DFT results

Formula & Symmetry & Theory & Volume [Å³ per atom] & experimental value \\
\hline
Ba3GeTeF5 & P-3m1, no. 164 & r2SCAN+rVV10 & 23.2 & - \\
SrCuO2 & Cmcm & rev-vdW-DF2 & 14.3 & - \\
TiTa2B4 & Immm, no. 71 & r2SCAN & 10.1 & - \\
NaCu2O3 & Pmmn, no. 59 & r2SCAN & 11.9 & - \\
TlF & Fm-3m & rev-vdW-DF2 & 22.0 & TlF (Pma2): volume = 21.63 Å³/atom (diffraction) \\
Na4WO5 & P-1, no. 2 & r2SCAN+rVV10 & 11.7 & - \\
Li2Mg4O5 & R-3m, no. 166 & HSE06 & 8.9 & - \\
Ca2Nb2O7 & Cc & r2SCAN & 13.0 & Ca2Nb2O7 (Pna21): volume = 12.72 Å³/atom (diffraction) \\
LuYPd2 & Fm-3m, no. 225 & r2SCAN & 20.7 & - \\
Cs2Sr(TeO3)2 & R-3m, no. 166 & r2SCAN+rVV10 & 21.6 & - \\
Hg3SnF6 & Pa-3, no. 205 & r2SCAN & 19.8 & - \\
magnesium iodate & P21, no. 4 & HSE06 & 15.4 & - \\
sulfur diiodide & P42nm, no. 102 & r2SCANh & 40.0 & - \\
InSn2Br4Cl & I4/mcm, no. 140 & r2SCAN & 30.9 & - \\
RbKO & R-3m & r2SCAN+rVV10 & 23.1 & - \\
MgNiAl2 & Cmcm, no. 63 & r2SCAN & 15.6 & - \\